BaMgGe (Pnma, orthorhombic) by GGA-PBE => mean atomic volume 28.9 Å³ per atom; vs expt.: BaMgGe (P4/nmm): volume 28.42 Å³/atom (diffraction)
Ru$_{3}$Ga$_{2}$Ge$_{3}$ (P$\bar{1}$, triclinic) by r²SCAN => mean atomic volume 15.1 Å³ per atom